Calculated properties

Mg2Cd2Zn3O7 (R3m)
functional: SevenNet-0+D3(BJ) (machine-learned potential)
average volume per atom: 13 Å^3/atom

tantalum disulfide (TaS₂) (R-3m)
functional: r²SCAN+rVV10
average volume per atom: 20 Å^3/atom
experimental value: TaS2 (Fmm2): volume 35.06 Å³/atom (diffraction)

ordered CsCl₀.₅Br₀.₅ (P4mm), under biaxial strain of -1.5% in the (001) plane
functional: PET-OMAD-S (machine-learned potential)
average volume per atom: 35 Å^3/atom

BiY₃O₄Se₂ (Amm2)
functional: DFT (LDA)
average volume per atom: 17 Å^3/atom

MnFePd3Pt3 (P2/m)
functional: DFT-PBEsol
average volume per atom: 14 Å^3/atom

GaBP₂ (P3m1)
functional: DFT-r2SCAN
average volume per atom: 16 Å^3/atom

ordered InSe₀.₅S₀.₅ (P-6m2)
functional: r²SCAN+rVV10
average volume per atom: 28 Å^3/atom

ordered Cd₀.₅Hg₀.₅Se (P-4m2), under biaxial strain of -1% in the (001) plane
functional: DFT-PBE
average volume per atom: 30 Å^3/atom

InCu3O2 (Pmma)
functional: DFT-r2SCAN
average volume per atom: 16 Å^3/atom

HgZn2Sn (F-43m)
functional: RPBE
average volume per atom: 22 Å^3/atom

Ti₅Ge₃ (P6₃/mcm), -1% [1-100] uniaxial strain
functional: PET-OMAD-S (machine-learned potential)
average volume per atom: 16 Å^3/atom
experimental value: unstrained Ti5Ge3 (P63/mcm): volume 16.06 Å³/atom (diffraction)

AgAuF4 (I4/mcm), -1% biaxial strain in the (001) plane
functional: DFT-PBEsol
average volume per atom: 14 Å^3/atom
experimental value: unstrained AgAuF4 (I4/mcm): volume 15.12 Å³/atom (diffraction)